tetragonal strontium thioaluminate (SrAl₂S₄) (I422) | GGA-PBEsol | G_VRH: 24.99 GPa | Young's modulus (Voigt–Reuss–Hill average): 62.04 GPa | elastic stiffness constant C11: 61.65 GPa | elastic stiffness constant C12: 22.24 GPa | elastic stiffness constant C13: 20.13 GPa
rhombohedral Ge5 Si3 Sn2 (R3m) | GFN1-xTB (tight binding) (remark: without LO-TO splitting) | maximum zone-center phonon frequency (no LO-TO splitting): 348 cm^-1
hexagonal Cu1 Lu1 O2 (P6₃/mmc), biaxially strained by -1.5% in the (101̄0) plane | r²SCAN+D3(BJ)-ATM | frequency of the lowest Γ-point optical mode (negative values denote imaginary frequencies): 20.27 cm^-1 | mean electronic dielectric constant ε_∞: 4.868 | direction-averaged n(0): 2.206
tetragonal Al4 S1 Sn2 Te1 (I4̄) | MN15 | calculated band gap: 2.5 eV
tetragonal Ga1 La3 Zn2 (P4/mmm) | HSE06 hybrid DFT | near-Fermi-level density of states (DOS, window half-width ≈ 0.2 eV): 0.906 states/eV per atom | G_VRH: 25.75 GPa | Young's modulus (Voigt–Reuss–Hill average): 65.59 GPa | elastic stiffness constant C11: 69.92 GPa | elastic stiffness constant C12: 38.73 GPa | elastic stiffness constant C13: 35.93 GPa
rhombohedral Ag3 Rb3 Sb2 (R3̄m) | DFT-LDA | calculated band gap: 1.2 eV
orthorhombic Cs1 Li2 Sb1 (Pmmn) | r²SCAN+D3(BJ) (remark: doubtful) | mean electronic dielectric constant ε_∞: 5.695 | direction-averaged n(0): 2.386
Pt2RhAl (P4/mmm) | GGA-PBEsol | formation energy per atom: -0.6 eV per atom
orthorhombic lutetium orthovanadate (LuVO₄) (Cmcm) | GGA-PBEsol | calculated band gap: 3.2 eV [measured: LuVO4 (I41/amd): band gap 3.87 eV (luminescence excitation spectra)]
HfGe2 (Cmcm), -4.5% biaxial strain in the (010) plane | optB88-vdW | near-Fermi-level density of states (DOS, window half-width ≈ 0.2 eV): 0.297 states/eV per atom | strain energy: 55.51 meV/atom | mean in-plane normal stress in the tension-positive convention: -11.45 GPa
Mg3PtPd2 (P4/mmm) | GGA-PBEsol | G_VRH: 51.26 GPa | Young's modulus (Voigt–Reuss–Hill average): 133.9 GPa | elastic stiffness constant C11: 189.3 GPa | elastic stiffness constant C12: 60.90 GPa | elastic stiffness constant C13: 101.2 GPa | elastic stiffness constant C33: 134.2 GPa
monoclinic indium(III) sulfide (In₂S₃) (C2/m), under biaxial strain of +3% in the (001) plane, other dimensions fixed | CAM-B3LYP+SOC | calculated smallest valence-to-conduction band gap at the same k-point: 4.421 eV [measured: unstrained In2S3 (β, tetragonal, spinel type, I41/amd): smallest direct gap 2.03 eV]
tetragonal Ag1 Al1 Cd2 Te4 (I4̄2m) | DFT-LDA | mean atomic volume: 31 A^3/atom
tetragonal Cu3 S4 Ti1 (I4̄2m) | PET-MAD-S 1.6 (machine-learned potential) | elastic stiffness constant C44: 23.83 GPa | Poisson's ratio from the Hill-averaged bulk and shear moduli: 0.401 | isotropic aggregate V_P: 5.136 km/s | speed of sound (shear waves, polycrystal): 2.092 km/s | θ_D^el: 268.2 K
monoclinic Co1 Si2 Zr2 (C2/m), ε_[100] = -2%, uniaxial | PET-OMat-S (machine-learned potential) | frequency of the lowest Γ-point optical mode (negative values denote imaginary frequencies): 128.7 cm^-1
tetragonal Ag1 In1 La6 Zn4 (I4/mmm), ε_[001] = -1.2%, uniaxial | r2SCAN meta-GGA | mean atomic volume: 27 A^3/atom